DFT results

* AlB2-type TaB2 (space group P6/mmm): r2SCAN, at 300 K with vibrations volume 9.2 Å³/atom [experiment: volume = 8.81 Å³/atom (diffraction)]
* AuIn₂ (space group Fm3̄m): rVV10 volume 25.8 Å³/atom [experiment: volume = 22.91 Å³/atom (diffraction)]
* Ti₃GeC₂ MAX phase: BLYP lattice constant a 3.140 Å, lattice constant c 18.069 Å [experiment: a = 3.09, c = 17.76 Å]
* FeB-type YPt (space group Pnma): LAK lattice constant a 7.170 Å, lattice constant b 4.560 Å, lattice constant c 5.640 Å
* CaI₂ (space group P3̄m1): RPBE formation energy -1.64 eV/atom [experiment: formation enthalpy = -1.84 eV/atom (298 K)]
* Bi₂MnTe₄ (space group R3̄m): B3LYP (remark: it relaxed far from the starting structure) formation energy -0.34 eV/atom
* rock-salt CrN: AM05 isotropic shear modulus 181 GPa, isotropic Young's modulus 447 GPa, isotropic Poisson's ratio 0.233 [experiment: Young's modulus = 400 GPa (298 K); CrN (Fm-3m): Poisson's ratio = 0.22 (film)]
* NdScO3 (space group Pnma): BEEF-vdW formation energy -3.52 eV/atom
* Co3S4 (space group Fd-3m): PBE0 calculated band gap 2.42 eV
* Pd(IO₃)₂ (space group Pbca): r2SCAN cohesive energy 2.94 eV per atom
* Pb₇Bi₄Se₁₃ (space group C2/m): HSE06 calculated least direct gap 1.04 eV [experiment: band gap = 0.29 eV (monoclinic)]
* Ba₂B₆O₉(OH)₄ (space group P2₁): vdW-DF-cx formation energy -2.35 eV/atom